Simulation summary

Crystal & Symmetry & Case & Method & Remark & Result & measured \\
\hline
Al$_2$In$_2$NAs$_3$ & Pmm2 & -2% uniaxial strain along [001] & HSE06 & doubtful & theoretical smallest direct gap 0.310 eV & - \\
CH6F6N3As & R-3m & at 3 GPa & B3LYP & - & theoretical smallest direct gap 5.157 eV & - \\
Mg3Zn3S4Se2 & P3m1 & -1% uniaxial strain along [1-100] & SCAN & - & theoretical smallest direct gap 2.443 eV & - \\
sodium monoxide & P4$_2$/mnm & - & QSGW & - & theoretical smallest direct gap 4.767 eV & - \\
Li$_4$CaAs$_2$ & C2/m & on the lattice of CaLi4P2 & WC & - & theoretical smallest direct gap 1.985 eV & - \\
Zn$_3$Be$_2$Se$_3$Te$_2$ & R3m & at 1 GPa & HSE06 & - & theoretical smallest direct gap 1.939 eV & - \\
GaInP$_2$ & P3m1 & +1.5% biaxial strain in the (0001) plane, other dimensions held & r2SCAN & - & theoretical smallest direct gap 0.870 eV & unstrained GaInP2 (alloy, F-43m): band gap 1.9 eV (295 K) \\
SrSb$_4$O$_6$Br$_2$ & I4/mmm & - & HSE06+D3 & - & theoretical smallest direct gap 1.569 eV & - \\
Se$_3$Te$_2$ & Cc & +3.6% biaxial strain in the (001) plane, other dimensions held & DD-r2SCANH & - & theoretical smallest direct gap 1.784 eV & Te0.4Se0.6 (alloy, P3121): band gap 1.25 eV (film, transmittance and reflectance) \\
Sb$_4$As$_2$TeS$_3$ & Cm & +1.6% uniaxial strain along [010] & HSE06+D3 & - & theoretical smallest direct gap 0.646 eV; energy relative to the unstrained cell 1.340 meV/atom; uniaxial stress, positive in tension 1.066 GPa & - \\
TiGeO$_4$ & I$\bar{4}$m2 & - & PBEsol & - & theoretical smallest direct gap 2.633 eV & - \\
LaAuO2 & P2/c & - & HSE06 & - & theoretical smallest direct gap 2.109 eV & - \\
Ga$_2$Mg$_2$S$_2$Se$_3$ & P$\bar{3}$m1 & - & LDA & - & theoretical smallest direct gap 0.567 eV & - \\
Al$_4$Ga$_4$P$_5$As$_3$ & Pmm2 & - & PBEsol & - & theoretical smallest direct gap 1.320 eV & - \\
HfAg$_2$SO$_6$ & Fm$\bar{3}$m & - & LDA & - & theoretical smallest direct gap 2.366 eV & - \\
YSeCl & Pmmn & - & vdW-DF-C09 & - & theoretical smallest direct gap 2.185 eV & - \\